compound & symmetry & case & functional & volume per atom [Å³/atom] & experiment \\
\hline
CrB-type NbB & - & - & optB86b-vdW & 11.5 & volume 11.39 Å³/atom (diffraction) \\
ordered Zr0.5Ti0.5Te2 & P2/m, No. 10 & - & LDA & 27.0 & - \\
HfSiO4 & I4_1/amd, No. 141 & - & LDA & 10.3 & volume 10.73 Å³/atom (diffraction) \\
MgScNO & P4/mmm, No. 123 & at 7.5 GPa & GGA-PBEsol & 10.1 & - \\
SrNiZnGa & R3m, No. 160 & - & HSE & 21.6 & - \\
SnSi3 & Imm2 & - & mBEEF & 23.2 & - \\
In3GaAlAs2Sb3 & Cm, No. 8 & - & r²SCAN & 29.8 & - \\
BiNbO4 & Cmc21 & +2% biaxial strain in the (001) plane & PET-OMAD-S (machine-learned potential) & 14.2 & unstrained BiNbO4 (P-1): volume 13.55 Å³/atom (diffraction) \\
BeHF & I2_12_12_1, No. 24 & -1% biaxial strain in the (100) plane & MS1 & 10.6 & - \\
CsCl-type CoGa & - & +2% biaxial strain in the (111) plane & GGA-PBEsol & 11.8 & unstrained CoGa (Pm-3m): volume 11.98 Å³/atom (diffraction) \\
Pd2Si3 & P63/mmc & - & rev-vdW-DF2 & 16.1 & - \\
ordered MgS0.5Te0.5 & I-42d, No. 122 & - & r²SCAN & 27.6 & - \\